First-principles data

Nb5Ni (space group Cmmm), at 10 GPa by r²SCAN → atomic volume 15.9 Å^3/atom; vs expt.: Nb5Ni (Fd-3m) at ambient pressure: volume = 16.44 Å³/atom (diffraction)
NiSi2 (nickel disilicide) (space group Fm-3m), under biaxial strain of +2% in the (001) plane, other dimensions fixed by HSE06 → mean density of states in a window of roughly ±0.2 eV centred on EF 0.240 states/eV per atom, Fermi velocity averaged over the Fermi surface 7.928 10⁵ m/s, strain-induced change in total energy 10.71 meV atom⁻¹, mean in-plane stress σ∥ (positive = tensile) 6.452 GPa
Al2GaIn3P6 (space group P-4m2) by PET-OMAD-S+D3(BJ) (machine-learned potential) → incompressibility 78 GPa
rhombohedral arsenic telluride, -4.5% uniaxial strain parallel to [0001] by r2SCAN+D3(BJ) (remark: without LO-TO splitting) → highest optical phonon frequency at Γ 200 cm⁻¹; vs expt.: unstrained As2Te3 (R-3m): highest zone-centre phonon = 198.3 cm⁻¹ (powder, 295 K, Raman scattering)
HgPb3S2Se2 (space group R3m) by TASK → electron effective mass 0.31 m0
Mg3SSe2 (space group Immm), (001) biaxial strain, ε = -1% by LDA → calculated minimum vertical band gap 1.843 eV
PtHgCl6 (space group C2/m), under uniaxial strain of +3% in the [001] direction, other dimensions fixed by r2SCAN+D3(BJ) → lowest optical phonon frequency at Γ (imaginary shown as negative) 39.33 cm⁻¹
Al6P5Sb (space group P3m1) by PET-OMat-S (machine-learned potential) → C44 35.09 GPa, Poisson's ratio (Voigt–Reuss–Hill average) 0.269, empirically predicted hardness HV 6.055 GPa, polycrystalline longitudinal elastic wave velocity vl 6.809 km/s, polycrystalline transverse sound velocity 3.829 km/s, Debye temperature derived from elastic moduli 451.4 K
LiCsS (space group P4/nmm) by PET-OMAD-S (machine-learned potential) → C44 16.06 GPa, Poisson's ratio (Voigt–Reuss–Hill average) 0.207, polycrystalline longitudinal elastic wave velocity vl 3.352 km/s, polycrystalline transverse sound velocity 2.037 km/s, Debye temperature derived from elastic moduli 229.3 K
Mg4ZnSSe4 (space group R3m) by MACE-MPA-0 (machine-learned potential) → E_f -1.17 eV per atom
Mg4NiRh (space group Cmmm) by HISS → lowest optical phonon frequency at Γ (imaginary shown as negative) 149.8 cm⁻¹
VSi (space group P213) by LAK → mean density of states in a window of roughly ±0.4 eV centred on EF 0.501 states/eV per atom